Task: estimate the r2SCANh result for BiCu₁₅MgZn₈Ge₇S₃₂ (No. 81).
Answer: net spin moment 0.00 Bohr magnetons per atom

Q: What does r2SCAN meta-GGA give for Mg₂Hf₃O₈(101̄0) surface (No. 186)?
A: The valence band maximum below the vacuum level is 6.87 eV.

Task: estimate the r2SCAN+rVV10 result for Ag₂HgSiSe₃S (No. 8).
Answer: mass per unit volume 6.11 g/cm^3, decomposition energy ΔEd (compound minus competing phases) 42 meV atom⁻¹ and atomization energy per atom 3.20 eV atom⁻¹

Q: What does the study of adsorption in HSE06 (starting from r2SCAN's structures) give for GaAl₅O₉(100) surface (No. 12)?
A: The F adsorption energy (HSE06) is 2.90 eV.

Q: What does r2SCAN+rVV10 give for IrSbPS4Br3 (P-1)?
A: The formation energy from the elements is -0.47 eV atom⁻¹.

Task: estimate the the study of a defect (r2SCAN+rVV10, against HSE06's band edges) result for Be-site Li in BePtBr₆ (No. 1).
Answer: formation energy of the dopant with the Fermi level at midgap 0.68 eV

Q: What does the study of doping limits (r2SCAN, against HSE06's band edges) give for Ca26GeS27 (Fm-3m)?
A: The E_pin(p-type) − E_VBM is 0.63 eV and the CBM energy minus n-type Fermi-level pinning energy is 1.23 eV.

Task: estimate the r2SCAN meta-GGA result for Sc₂HfN₃ (No. 139).
Answer: volume per atom 11.4 Å³/atom

Task: estimate the r2SCAN meta-GGA result for La3Ge5 (R32).
Answer: calculated band-gap energy 0.00 eV

Task: estimate the r2SCAN meta-GGA result for Ti₄NiHg₄(001) surface (No. 139) (spin-restricted).
Answer: specific surface energy 0.36 J m-2

Task: estimate the r2SCAN meta-GGA result for the (001) surface of Mn2FeRh2Pd2Pb (Pmmn).
Answer: E_vac − EF 4.23 eV

Task: estimate the r2SCAN meta-GGA result for Y₃Cu₄Si₄(001) surface (No. 71).
Answer: specific surface energy 1.67 J m-2

Q: What does r2SCAN meta-GGA give for Ti₄Co₇Ge(0001) surface (No. 164)?
A: The specific surface energy is 2.11 J m-2.

Task: estimate the r2SCAN+rVV10 result for Sr2Ir3Ge3 (P63/mcm).
Answer: incompressibility 89 GPa

Task: estimate the HSE06 hybrid DFT result for Cs₂BeAlTiO₄(AsO₄) (No. 7).
Answer: volume per atom 17.1 Å³/atom

Task: estimate the r2SCAN meta-GGA result for TaNi₄IrCuTe₂(100) surface (No. 12).
Answer: molecular H₂O adsorption energy (DFT, r2SCAN) -0.41 eV

Q: What does DD-r2SCANH with spin-orbit coupling give for Cu₂CdSiSe₄ (No. 121)?
A: The calculated band-gap energy is 1.46 eV.

Q: What does r2SCAN meta-GGA give for Hf₉N₈Te₈(101̄4) surface (No. 166) (remark: perhaps lowered by a distortion)?
A: The specific surface energy is 0.47 J m-2.

Q: What does r2SCAN meta-GGA give for Na₈Sn₄O₁₁ (No. 1)?
A: The volume per atom is 12.6 Å³/atom.

Q: What does the study of adsorption in HSE06 (starting from r2SCAN+rVV10's structures) give for Cu₂ReCl₆(0001) surface (No. 148) (slab: large)?
A: The CO adsorption energy (HSE06) is -0.53 eV.

Task: estimate the r2SCAN meta-GGA result for Y₂RuPd (No. 123).
Answer: volume per atom 20.4 Å³/atom

Task: estimate the r2SCAN meta-GGA result for Ba₄TiO₆ (No. 139).
Answer: mean specific surface energy of the Wulff polyhedron 0.55 J m-2, proportion of the equilibrium particle surface occupied by the dominant facet type 43 %, equilibrium morphology flatness 1.4, equilibrium crystal shape (ECS) elongation 1, equilibrium crystal shape (ECS) sphericity Ψ 0.83 and nanoparticle formation energy (size 5 nm) -2.996 eV atom⁻¹

Q: What does r2SCAN+rVV10 give for Na2Sr7O8 (R-3m)?
A: The formation energy from the elements is -2.66 eV atom⁻¹.

Q: What does HSE06 hybrid DFT give for Cs5Cu2In2ReSe10 (C2/c)?
A: The calculated minimum direct band gap is 0.89 eV and the calculated band gap including spin-orbit coupling is 0.87 eV.

Q: What does r2SCAN meta-GGA give for TiNiCuSn(110) surface (No. 216)?
A: The molecular H₂ adsorption energy (DFT, r2SCAN) is -0.40 eV.

Task: estimate the r2SCAN meta-GGA result for KY3Hf4Sb2Te2O24 (P-3).
Answer: net spin moment 0.00 Bohr magnetons per atom

Q: What does r2SCAN meta-GGA give for KYZrO₄ (No. 59)?
A: The incompressibility is 63 GPa.

Q: What does HSE06 hybrid DFT give for NaPbBi7Si6O24 (P3)?
A: The calculated band-gap energy is 4.05 eV.

Q: What does r2SCAN+rVV10 give for Ba₃₈LaMoBi₁₆O₁₆ (No. 139)?
A: The shear modulus μ is 18 GPa and the elastic modulus (E) is 47 GPa.

Task: estimate the r2SCAN meta-GGA result for Nb2O5 (C2).
Answer: shear modulus μ 65 GPa and elastic modulus (E) 172 GPa
Experimentally, Nb2O5 (P2/m) has a shear modulus of 58.5 GPa (polycrystal, 295 K, sonic resonance). Experimentally, Nb2O5 (phase not stated) has a Young's modulus of 150 GPa (ceramic, 293 K, hot pressed, approximate).

Q: What does a learned potential, on a structure that the potential relaxed and DFT didn't give for PtSbTe (No. 62)?
A: The equilibrium volume V0 from ML force field relaxation only (no DFT relaxation) is 23.80 Å³/atom, the MLIP formation energy (MLIP-relaxed structure, no DFT relaxation) is -0.394 eV atom⁻¹ and the MLIP energy above competing phases (MLIP-relaxed structure, no DFT relaxation) is 91 meV atom⁻¹.

Task: estimate the r2SCAN meta-GGA result for NiGeO₃(0001) surface (No. 148).
Answer: valence band maximum below the vacuum level 5.34 eV